{"compound": "Pb2SnSeTe2", "space_group": "P3m1", "system": "(11-20) surface plane, 4.4 Å film", "method": "HISS+SOC", "calculated band gap [eV]": 1.5}
{"compound": "LaCuAuGe2", "space_group": "I-4m2", "system": "(100) surface plane, 4.3 Å film", "method": "HSE06", "calculated band gap [eV]": 0.0}
{"compound": "TiMo", "space_group": "Pm-3m", "method": "HSE06", "calculated band gap [eV]": 0.0}
{"compound": "Ru2PtAl3", "system": "(101)-cut slab, about 11 Å thick ({310} on the underlying cubic axes), with Ge for the outermost Al", "method": "PBEsol", "calculated band gap [eV]": 0.0}
{"compound": "AgInTe2", "space_group": "I-42d", "method": "PBEsol", "remark": "doubtful: the gap is so narrow that the bands may be crossed or inverted", "calculated band gap [eV]": 0.1, "measured": "band gap 1.03 eV"}
{"compound": "Y6Sn3N2", "space_group": "I4/mmm", "method": "HSE06", "calculated band gap [eV]": 0.0}
{"compound": "CaAuSb", "space_group": "P63mc", "method": "HSE06", "calculated band gap [eV]": 0.0}
{"compound": "Sc4CS3", "space_group": "I4/mmm", "system": "(100) surface plane, 12.6 Å film", "method": "HSE06", "calculated band gap [eV]": 0.0}
{"compound": "NbW3S6Se2", "space_group": "Amm2", "method": "GFN1-xTB (tight binding)", "calculated band gap [eV]": 0.0}
{"compound": "NbCrGaC", "space_group": "P63mc", "system": "(11-20) surface plane, 7.5 Å film", "method": "PBEsol", "calculated band gap [eV]": 0.0}
{"compound": "IrCu", "system": "(100)-cut slab, about 11 Å thick ({111} on the underlying cubic axes), with Pt for the outermost Cu", "method": "HSE06", "calculated band gap [eV]": 0.0}
{"compound": "HfZrSnS6", "space_group": "R3", "system": "sheet, 3 layers", "method": "HSE12", "calculated band gap [eV]": 1.9}